Computed values

Formula & Symmetry & System & Method & Cell volume per atom [Å3/atom] & expt. \\
\hline
CeNI & P4/nmm & - & r²SCAN+D3(BJ) & 24.5 & - \\
ZnP & P-1 & - & LDA & 17.1 & - \\
alpha-Ta2C & P-3m1 & -0.8% biaxial strain in the (11-20) plane & SCAN+rVV10 & 13.4 & unstrained Ta2C (P-3m1): volume = 13.77 Å³/atom (293 K, diffraction) \\
Pb2BeMgAs4 & I-4 & - & r²SCAN+rVV10+SOC & 25.7 & - \\